Simulation summary

Task: estimate the r²SCAN+rVV10 result for Ag replacing Cd (next to 3 S and 1 Te) in Cd2Zn4S3Te3 (P3m1) (1 in 8) (remark: doubtful).
Answer: calculated widest gap near the Fermi level 0.469 eV

Task: estimate the HSEsol result for a neutral interstitial F atom in MgV2ZrO6 (R3) (40-atom cell) (remark: doubtful: the result may owe much to the strain of another method's geometry).
Answer: calculated widest gap near the Fermi level 1.067 eV and calculated gap between filled and empty levels 0.623 eV

Task: estimate the HSEsol result for Te replacing Se (site 1 of 2) in a sheet of ZrSe2I2 (1 in 12).
Answer: calculated widest gap near the Fermi level 2.096 eV and calculated gap between filled and empty levels 2.096 eV

Q: What does HSE06 give for Ag replacing Mg in CaMgTi2O6 (R3) (1 in 4)?
A: The calculated widest gap near the Fermi level is 2.917 eV, the calculated gap between filled and empty levels is 1.175 eV, the net spin moment of the cell is 1 μB and the largest spin moment on one atom is 0.516 μB.

Q: What does HSE06 give for a neutral N vacancy (site 1 of 4) in Mg2SnSiN4 (P21) (32-atom cell)?
A: The calculated widest gap near the Fermi level is 1.778 eV, the calculated gap between filled and empty levels is 0.812 eV, the net spin moment of the cell is 1 μB and the largest spin moment on one atom is 0.092 μB.

Task: estimate the r²SCAN+rVV10 result for a neutral Se vacancy (site 3 of 3) in ordered WS0.5Se1.5 (Imm2) (24-atom cell).
Answer: calculated widest gap near the Fermi level 0.732 eV and calculated gap between filled and empty levels 0.732 eV

Task: estimate the r2SCAN result for Tl replacing Ga in InGaAlSb3 (P2) (1 in 4).
Answer: calculated widest gap near the Fermi level 0.433 eV and calculated gap between filled and empty levels 0.433 eV

Experimentally, undoped Ba2WO5 (Pnma) has a band gap of 3.9 eV (powder, UV-vis diffuse reflectance).
Task: estimate the TPSSh result for Te substituting for W in Ba2WO5 (Pnma) (1 in 4).
Answer: calculated widest gap near the Fermi level 3.882 eV and calculated gap between filled and empty levels 3.882 eV

Q: What does AM05 give for Al8As7Sb (Cm)?
A: The calculated widest gap near the Fermi level is 1.108 eV and the calculated gap between filled and empty levels is 1.108 eV.

In experiments on undoped CdSnP2 (chalcopyrite, I-42d), the band gap is 1.17 eV (298 K, direct).
Task: estimate the HSE06 result for As substituting for P in chalcopyrite CdSnP2 (I-42d) (1 in 16).
Answer: calculated widest gap near the Fermi level 1.106 eV and calculated gap between filled and empty levels 1.106 eV

As measured, GdAlO3 (Pnma) has an optical gap of 7.08 eV (host exciton energy).
Q: What does PBEsol give for orthorhombic GdAlO3?
A: The calculated widest gap near the Fermi level is 3.387 eV and the calculated gap between filled and empty levels is 3.387 eV.

When undoped BaTa2O6 (orthorhombic) is measured, the band gap is 4.1 eV.
Q: What does PBEsol give for a neutral Ta vacancy in BaTa2O6 (P4/mmm) (36-atom cell)?
A: The calculated widest gap near the Fermi level is 1.946 eV and the calculated gap between filled and empty levels is 0.000 eV.

Q: What does HSE06 give for the neutral O self-interstitial in Cd6SnO8 (Fm-3m) (30-atom cell)?
A: The calculated widest gap near the Fermi level is 1.300 eV, the calculated gap between filled and empty levels is 1.300 eV, the net spin moment of the cell is 0.000 μB and the largest spin moment on one atom is 0.000 μB.

Task: estimate the r²SCAN+rVV10 result for Pb replacing Na in NaSrBO3 (P21/c) (1 in 8).
Answer: calculated widest gap near the Fermi level 2.643 eV and calculated gap between filled and empty levels 0.934 eV

Task: estimate the HSE06 result for Bi replacing Sn in a sheet of Sn2GeS2Se4 (7.14% Bi).
Answer: calculated widest gap near the Fermi level 0.756 eV, net spin moment of the cell 1 μB and largest spin moment on one atom 0.141 μB

Task: estimate the v2-sregTM result for Nb2Se9 (C2/c).
Answer: calculated widest gap near the Fermi level 0.786 eV and calculated gap between filled and empty levels 0.786 eV